ordered Mg₀.₇₅Zn₀.₂₅O in No. 47, +2% (100) biaxial strain, out-of-plane dimension fixed / HSE06@PBE / calculated E_gap 4.62 eV
Sn₄K₂SeS₇ in No. 1, (010) in-plane biaxial strain of +1% / PET-OMAD-S (machine-learned potential) / V/N 29.5 A^3/atom
Nb3Rh in Pm-3n / PET-OMat-S (machine-learned potential) / V/N 17.3 A^3/atom [measured: volume = 16.73 Å³/atom (diffraction)]
gamma-titanium aluminide / r²SCAN / electronic DOS in a window of about ±0.2 eV centered on the Fermi energy 0.806 states/eV per atom / average electron speed at the Fermi level 4.043 10⁵ m/s
BiAsSe₃ in No. 160 / rVV10 (remark: doubtful: the gap is so narrow that the bands may be inverted) / average electron effective mass 0.42 mₑ
tetragonal cesium perrhenate in No. 141, pressure: 4 GPa / r²SCAN0 / calculated E_gap 6.73 eV
Al₂La₂SrGe₄ in No. 2, ordered P1̄ structure / PET-MAD-S 1.6 (machine-learned potential) / G_H 30.57 GPa / Young's modulus (Voigt–Reuss–Hill average) 78.52 GPa / highest Γ-point phonon frequency of the simulation cell 314.5 cm^-1 / total-energy difference E − E(ordered Cm) -0.467 meV/atom / ν_VRH 0.284 / speed of sound (longitudinal, polycrystalline) 4.265 km/s
Co₆W₇ in No. 166 / HSE / electronic DOS in a window of about ±0.4 eV centered on the Fermi energy 0.514 states/eV per atom
Pb2ZnTcO6 in I4/m / MACE-MPA-0 (machine-learned potential) / lowest optical phonon frequency at Γ (imaginary shown as negative) -81.40 cm^-1
HfAu4Zn in F-43m / vdW-DF-C09 / electronic DOS in a window of about ±0.2 eV centered on the Fermi energy 0.404 states/eV per atom
LuScGa2O6 in P-3 / r²SCAN / density 6.618 g/cm^3 / mean nearest-neighbour (NN) spacing 1.980 angstrom / unit cell dimension a 5.833 angstrom / lattice parameter c 11.63 angstrom / average Lu-site bond length (first coordination sphere) 2.267 angstrom
L12 triuranium silicide / r²SCAN / electronic DOS in a window of about ±0.2 eV centered on the Fermi energy 1.822 states/eV per atom / average electron speed at the Fermi level 2.023 10⁵ m/s
Mg2Hf2Pt4SbAs3 in C2, -1.6% biaxial strain in the (001) plane / r²SCAN / V/N 19.3 A^3/atom
ZrIr2Au in P4/mmm / vdW-DF-cx / V/N 16.1 A^3/atom
CoTaBaO₆ in No. 149, magnetic configuration: parallel / HSE / largest single-site spin moment (m_max) 1.806 μB
CeFeGa2 in Cmcm / r²SCAN+rVV10 / ΔE_f -0.23 eV per atom